DFT results

scandium digermanide in Cmcm, ε_biax = +1% in the (001) plane
functional: HSE06 hybrid DFT
calculated band gap: 0.00 eV
expt.: unstrained ScGe2 (Cmcm): band gap = 0 eV (a metal, no gap)

LaAu4ZnIn in I-4m2
functional: HSE06 hybrid DFT
calculated band gap: 0.00 eV

CrB-type nickel monoboride
functional: AM05
calculated band gap: 0.00 eV
expt.: band gap = 0 eV (metallic, no gap)

Zn4Cu2Ga in I4/mmm, in the Au4Cu2Ga lattice
functional: HSEsol
calculated band gap: 0.00 eV